SrAg₂GeS₄ (Pmn2₁) / DFT-PBEsol / hole mass (harmonic mean over directions): 0.897 m_e
K₂SnH₅F (I4mm) / SCAN / hole mass (harmonic mean over directions): 0.886 m_e
In5AlP6 (Pm), +2.25% biaxial strain in the (010) plane, other dimensions held / DFT (r2SCAN) / hole mass (harmonic mean over directions): 0.189 m_e / energy relative to the unstrained cell: 12.72 meV/atom / mean in-plane stress, positive in tension: 3.519 GPa
ZrS₃ (zirconium trisulfide) (Cmcm), external pressure of 4.5 GPa / r²SCAN+D3(BJ) (remark: doubtful) / hole mass (harmonic mean over directions): 1.396 m_e; vs experiment: ZrS3 (P21/m) at ambient pressure: hole mass 0.49 m_e (along a, nano-ARPES)
Ag₄Zn₂TiGeS₈ (C2), lattice fixed to that of Ag₄Zn₂TiGeSe₈ / DFT (r2SCAN) / hole mass (harmonic mean over directions): 1.356 m_e
Lu2Ni2O7 (Fd-3m) / mBJ / hole mass (harmonic mean over directions): 1.275 m_e
Al₂STe₂ (Imm2) / TPSS / hole mass (harmonic mean over directions): 0.604 m_e
Ba3Hf2Se7 (I4/mmm) / DFT (r2SCAN) / hole mass (harmonic mean over directions): 0.678 m_e
C₃H₅N₉ (P-1), under biaxial strain of -1% in the (001) plane / rVV10 (remark: doubtful) / hole mass (harmonic mean over directions): 5.392 m_e
Hf₄ZrSe₁₀, isolated sheet, in-plane εxx = εyy = +1.5% / DFT-PBEsol / hole mass (harmonic mean over directions): 0.171 m_e / energy relative to the unstrained cell: 4.555 meV/atom / mean in-plane stress, positive in tension: 1.189 N/m
Yb₂O₂S (ytterbium oxysulfide) (P-3m1), external pressure of 12 GPa / SG4 (remark: 4f levels left out) / hole mass (harmonic mean over directions): 0.859 m_e
C₅H₅NO (P4₁2₁2), external pressure of 6 GPa / rVV10 / hole mass (harmonic mean over directions): 2.365 m_e
AgLi₂IrH₆ (P-3m1) / SG4 / hole mass (harmonic mean over directions): 0.607 m_e / shear modulus (Hill average): 15.00 GPa / Young's modulus (Hill average): 39.57 GPa / elastic constant C11: 65.04 GPa / elastic constant C12: 12.64 GPa
Ti3Ni3GeSi2 (Imm2) / DFT (LDA) / hole mass (harmonic mean over directions): 1.082 m_e
BaSrBi₄O₁₂ (C2/m) / DFT-PBEsol (remark: doubtful) / hole mass (harmonic mean over directions): 3.914 m_e
LaNi₂TaO₆ (R3) / TASK (remark: doubtful) / hole mass (harmonic mean over directions): 5.097 m_e
Sc2Ge2O7 (C2/c), on the lattice of Al2Ge2O7 / DFT-PBEsol (remark: doubtful) / hole mass (harmonic mean over directions): 2.253 m_e
InCuTiCl₆ (P312) / DFT (r2SCAN) / hole mass (harmonic mean over directions): 1.163 m_e
2H-aluminum nitride, applied [1-100]–[11-20] shear of +3% / DFT (r2SCAN) (remark: doubtful: the result may have an error that comes from the set-up or the analysis) / hole mass (harmonic mean over directions): 0.711 m_e
In₄AlP₄Sb (Imm2), external pressure of 2 GPa / DFT-PBEsol (remark: doubtful) / hole mass (harmonic mean over directions): 0.140 m_e
BaAg₂HfSe₄ (I222) / DFT (LDA) / hole mass (harmonic mean over directions): 0.269 m_e
Cd2Zr3O8 (C2/m), +0.5% biaxial strain in the (010) plane / DFT (r2SCAN) (remark: doubtful) / hole mass (harmonic mean over directions): 1.831 m_e
Pb4SrTe5 (R-3m), -0.8% biaxial strain in the (0001) plane / DFT (r2SCAN) / hole mass (harmonic mean over directions): 0.189 m_e / energy relative to the unstrained cell: 0.879 meV/atom / mean in-plane stress, positive in tension: -0.483 GPa
BeHg2Te3 (Cmc21) / TASK / hole mass (harmonic mean over directions): 0.208 m_e / median energy of the optical transitions: 3.759 eV
SrCa₃Po₄ (Pm-3m), under biaxial strain of +1.5% in the (110) plane / DFT (r2SCAN) / hole mass (harmonic mean over directions): 0.281 m_e / median energy of the optical transitions: 4.752 eV / energy relative to the unstrained cell: 3.192 meV/atom / mean in-plane stress, positive in tension: 0.983 GPa
YTaO₄ (yttrium tantalate) (P-4m2), lattice fixed to that of BiTaO₄ / DFT (r2SCAN) / hole mass (harmonic mean over directions): 1.852 m_e
B₈AsP₃Sb₄ (C2) / DFT-PBEsol / hole mass (harmonic mean over directions): 0.269 m_e
Ga₂SeTe₂ (Imm2), [100] axis strained uniaxially by +2.25% / DFT (r2SCAN) (remark: doubtful) / hole mass (harmonic mean over directions): 0.423 m_e
β-cesium lead bromide, [001] axis strained uniaxially by -1% / DFT-PBEsol / hole mass (harmonic mean over directions): 0.188 m_e / energy relative to the unstrained cell: 0.592 meV/atom / uniaxial stress, positive in tension: -0.472 GPa; vs experiment: unstrained CsPbBr3 (Pnma): hole mass 0.26 m_e (angle-resolved photoelectron spectroscopy)
Cd6HgTe7 (R3m) / DFT (r2SCAN) / hole mass (harmonic mean over directions): 0.184 m_e
Al₂Se₃S₂ (Cm), [010] axis strained uniaxially by -1% / MGGAC (remark: doubtful) / hole mass (harmonic mean over directions): 3.820 m_e
kesterite copper zinc silicon sulfide (I-4), lattice fixed to that of Cu₂ZnGeS₄ / DFT (r2SCAN) / hole mass (harmonic mean over directions): 1.120 m_e / shear modulus (Hill average): 38.33 GPa / Young's modulus (Hill average): 98.04 GPa / elastic constant C11: 106.0 GPa / elastic constant C12: 55.16 GPa